DFT results

| compound | space group | case | observed | method | result |
|---|---|---|---|---|---|
| Hg3BeS2Te2 | R3m | at the lattice parameters of BeCd3S2Te2 | - | SG4 | GH 12.87 GPa; E_Hill 35.86 GPa; elastic tensor component C11 76.39 GPa; elastic tensor component C12 41.36 GPa; elastic tensor component C13 42.17 GPa; elastic tensor component C33 104.5 GPa |
| ZrIn3Bi3Te8 | R-3m | - | - | DFT-r2SCAN | GH 20.65 GPa; E_Hill 50.12 GPa; elastic tensor component C11 64.69 GPa; elastic tensor component C12 14.81 GPa; elastic tensor component C13 18.81 GPa |
| Co2IrRu3Mo2 | Pmm2 | - | - | SevenNet-0 (machine-learned potential) | GH 41.83 GPa; E_Hill 118.7 GPa; Voigt-Reuss-Hill Poisson ratio ν_VRH 0.419; polycrystalline longitudinal sound velocity 4.954 km s⁻¹; isotropic aggregate VS 1.850 km s⁻¹; elastic-constant Debye temperature TD 261.4 K |
| Sn2RuNiLa | P4/nmm | - | - | PET-OMat-S (machine-learned potential) | GH 31.48 GPa; E_Hill 85.30 GPa; elastic tensor component C11 148.3 GPa; elastic tensor component C12 70.82 GPa; elastic tensor component C13 77.45 GPa; elastic tensor component C33 132.3 GPa |
| Nb5Cu2 | I4/mmm | - | - | MACE-MPA-0 (machine-learned potential) | GH 43.51 GPa; E_Hill 120.5 GPa; elastic tensor component C11 230.8 GPa; elastic tensor component C12 148.9 GPa; elastic tensor component C13 125.0 GPa; elastic tensor component C33 303.2 GPa |
| PbTe | P63/mmc | - | PbTe (Fm-3m): shear modulus = 23.1 GPa; PbTe (cubic, Fm-3m): Young's modulus = 56 GPa (293 K, polycrystal average from single-crystal data) | PET-MAD-S 1.6 (machine-learned potential) | GH 19.93 GPa; E_Hill 51.04 GPa; elastic tensor component C11 53.10 GPa; elastic tensor component C12 27.17 GPa; elastic tensor component C13 30.67 GPa; elastic tensor component C33 70.66 GPa |
| Rh2CrMg | P4/mmm | - | - | PET-OMat-S (machine-learned potential) | GH 56.19 GPa; E_Hill 148.0 GPa; elastic tensor component C11 200.5 GPa; elastic tensor component C12 110.2 GPa; elastic tensor component C13 121.0 GPa; elastic tensor component C33 137.3 GPa |
| TiCr5Ga2 | P-4m2 | - | - | PET-OMat-S (machine-learned potential) | GH 86.28 GPa; E_Hill 217.5 GPa; elastic tensor component C11 284.1 GPa; elastic tensor component C12 60.58 GPa; elastic tensor component C13 98.12 GPa; elastic tensor component C33 283.5 GPa |